First-principles data

When the (11-20) ordered PbS0.5Te0.5 surface (space group P3m1, No. 156) (6.5 Å thick) is calculated with PBE, the calculated direct band gap is 0.540 eV. We ran HSE06@PBE on the (010) AlNa3GeSe surface (space group Ima2, No. 46) (13.8 Å thick) and found that its calculated direct band gap is 1.207 eV. When the (110) ordered Mg0.5Zn0.5O surface (space group P4/mmm, No. 123) (6.4 Å thick) is calculated with HSE06, the calculated direct band gap is 3.997 eV. Experimentally, Mg0.5Zn0.5O (alloy, P63mc) has a band gap of 4.5 eV (film). We ran HSE06@PBE on the (10-10) surface of wurtzite GaN (space group P63mc) (8.4 Å film) and found that its calculated direct band gap is 2.694 eV. When bulk GaN (2H, P63mc) is measured, the band gap is 3.4 eV. We ran PBE0 on ordered Sc0.5In0.5N (space group P4/mmm, No. 123) and found that its calculated direct band gap is 2.768 eV. When the (001) surface of galena (PbS) (space group Fm-3m) (12.0 Å film) is calculated with PBEsol, the calculated direct band gap is 1.247 eV. In the lab, bulk PbS (rocksalt, Fm-3m) shows a smallest direct gap of 0.41 eV (300 K). When TlAlPAs (space group P3m1) is calculated with HSE06, the calculated direct band gap is 0.396 eV. When the (11-20) ordered Cd0.5Zn0.5Se0.5Te0.5 surface (space group P3m1, No. 156) (4.3 Å thick) is calculated with LAK, the calculated direct band gap is 2.831 eV. When the (11-20) surface of BaCaF4 (space group R-3m) (4.1 Å film) is calculated with PBE0@PBE, the calculated direct band gap is 8.486 eV. We ran HSE06+D3(BJ) on the (110) surface of LuN (space group Fm-3m) (10.1 Å film) and found that its calculated direct band gap is 1.616 eV. When bulk LuN (Fm-3m) is measured, the smallest direct gap is 1.55 eV (optical absorption edge). We ran PBE+D3 on a 2D sheet of claudetite (As2O3) (space group P21/c, No. 14) (2-layer) and found that its calculated direct band gap is 4.122 eV. Measurements on bulk As2O3 (monoclinic, P21/c) find a band gap of 4.0 eV. When PdCs2C2 (space group P-3m1, No. 164) is calculated with HSE06, the calculated direct band gap is 2.560 eV. We ran HSE06@PBE on the (11-20) surface of Cs2O (space group R-3m) (6.4 Å film) and found that its calculated direct band gap is 1.874 eV. In experiments on bulk Cs2O (R-3m), the smallest direct gap is 2.2 eV (powder, 4.2 K, optical absorption). When the (100) ordered In0.8Ga0.2P surface (space group Imm2, No. 44) (6.1 Å thick) is calculated with PBEsol, the calculated direct band gap is 0.720 eV. Experimentally, bulk In0.8Ga0.2P (alloy, F-43m) has a band gap of 1.54 eV (single crystal, 300 K, direct, absorption). We ran PBE on ordered Ba0.2Sr0.8O (space group Immm, No. 71) and found that its calculated direct band gap is 2.556 eV. When the (110) CsCl-type CsI surface (16.5 Å thick) is calculated with HSE06@PBE, the calculated direct band gap is 4.234 eV. As measured, bulk CsI (Pm-3m) has a band gap of 6.2 eV.